DFT results

compound  symmetry  system  method  remark  result  experiment
NbSn3S8  P-3m1  sheet, 2 layers thick  vdW-DF-C09  doubtful: the cells may differ in a second way, such as a distortion that only some of them made, so their differences needn't come from the stated change  E_vac − EF 5.82 eV  -
AlIn5WO12  P1  -  DFT (PBEsol)  -  E_form -1.94 eV atom⁻¹  -
Cd2Mn3Te5  Cm  Se-on-Te substitution (site 4 of 5), substituted fraction x = 1/15  DFT (PBEsol)  not the ground state  net magnetic moment of the simulation cell (spin only) 44.95 Bohr magnetons; largest on-site spin moment 4.303 Bohr magnetons  -
ordered W0.6Mo0.4  C2/m  -  DFT-LDA  -  N(E) within ~0.2 eV of EF 0.524 states/eV per atom  -
CrSiTe3  R-3  sheet, 3 layers thick  r2SCAN+rVV10  -  E_vac − E_CBM 4.51 eV  -
bixbyite Lu2O3  -  neutral missing O atom, supercell size: 40 atoms  DFT (PBEsol)  -  average outward relaxation of the first-neighbor shell around the defect 0.035 Å; maximum host-atom displacement Δr_max 0.061 Å  -
KMgNiO6I(11-20) slab  P312  10.4 Å thick  HSE06 hybrid DFT  -  valence band maximum below the vacuum level 7.13 eV  -
LiAg2Br3  P2/m  -  r2SCAN meta-GGA  -  computed largest spacing between adjacent energy levels near the Fermi level 1.417 eV; computed highest occupied to lowest unoccupied eigenvalue gap 1.417 eV  -
Na2MnCl4  Pbam  -  revPBE  -  largest on-site spin moment 4.658 Bohr magnetons  -
GdScFe4  F-43m  -  DFT (PBEsol)  not the ground state  N(E) within ~0.4 eV of EF 1.042 states/eV per atom; near-EF spin polarization -19.42 %; largest on-site spin moment 6.649 Bohr magnetons  -
Y2Se3  R-3m  sheet, 2 layers  PBE+D3(BJ)  -  E_vac − E_CBM 4.71 eV  -
Sb2Se2Te  R3m  sheet, 1 layer thick  PBE+D3(BJ)  -  cleavage energy Ecl 0.46 J m-2  -
Cd3Hg3Se2Te4  P3m1  neutral missing Hg atom (site 1 of 3), 36 atoms per supercell, pure elements as reference  DFT (PBEsol)  doubtful: it includes the strain energy of another functional's geometry  E_form 2.18 eV  -
MoSSe  P-3m1  -  PBE+D3(BJ)  -  cell parameter a 3.211 Å; c 12.40 Å; calculated density 6.211 g/cc; ⟨dNN⟩ 2.444 Å; average interlayer spacing 6.199 Å  -
SiO2(010) slab  Pna2_1  14.3 Å thick  HSE06@PBE  -  computed min. direct gap 5.652 eV  bulk SiO2 (P42/mnm): optical gap = 8.75 eV (single crystal, 290 K, optical absorption threshold)
HfTaCN  R3m  neutral C on the N site, supercell size: 28 atoms  DFT-LDA  -  N(E) within ~0.4 eV of EF 0.270 states/eV per atom  -
ScAlIn2O6  R3  Y-on-Al substitution, substituted fraction x = 1/4  DFT (PBE)  doubtful: it includes the strain energy of another functional's geometry  substitution energy E_sub -1.26 eV  -
NiWO4  P2/c  (001) surface, 7.4 Å film  DFT (PBEsol)  -  valence band maximum below the vacuum level 6.26 eV  -
AlGa3N4  Cm  (010) surface, 4.8 Å film  DFT (PBE)  -  E_vac − E_CBM 4.15 eV  -
ZrSnS4  P2/m  -  r2SCAN meta-GGA  -  computed min. direct gap 0.973 eV  -
nickeline (NiAs)  P63/mmc  (11-20) surface, 5.5 Å film  DFT (PBE)  -  ⟨dNN⟩ 2.356 Å; film thickness (nucleus to nucleus) 3.688 Å; separation of the closest pair of atoms 2.320 Å  -
MnBi2Te4  -  neutral missing Te atom (next to 3 Bi) in a sheet, 28 atoms per supercell, pure elements as reference  DFT (PBEsol)  -  E_form 1.22 eV  -
HfZrTiN3  P3m1  -  PW91  -  N(E) within ~0.4 eV of EF 0.338 states/eV per atom  -
Zn2Al3  -  (010) film, about 14 Å thick ({110} on the underlying cubic axes), with Ga for the outermost Al  DFT (PBE)  doubtful  N(E) within ~0.2 eV of EF 0.389 states/eV per atom  -
gray antimony (Sb)  -  -  r2SCAN meta-GGA  doubtful  N(E) within ~0.4 eV of EF 0.139 states/eV per atom  -
TaWN2  Pmm2  Sb-on-Ta substitution, substituted fraction x = 1/8  r2SCAN meta-GGA  doubtful: it includes the strain energy of another functional's geometry  substitution energy E_sub 5.58 eV  -
B1 AlAs  -  -  r2SCAN meta-GGA  -  cell parameter a 5.258 Å  -
CuAuSn  -  (001) film, ~13 Å thick, outermost Sn replaced by Pb  DFT (PBEsol)  -  ⟨dNN⟩ 2.713 Å; separation of the outermost nuclei along the surface normal 11.08 Å; nearest-neighbor distance between a substituted site and the rest of the film 2.967 Å  -
Sr2HfSnO6  I4/m  -  DFT (PBEsol)  -  average electron effective mass 0.36 mₑ  -
HfTeSe  P3m1  -  PBE+D3(BJ)  -  N(E) within ~0.4 eV of EF 0.222 states/eV per atom  -
Pd3PtTe4(10-10) slab  P-3m1  3.6 Å thick  r2SCAN meta-GGA  -  E_vac − EF 4.75 eV  -
CsCl-type YCu(110) slab  -  14.7 Å thick  DFT (PBE)  -  surface energy γ 1.06 J m-2  -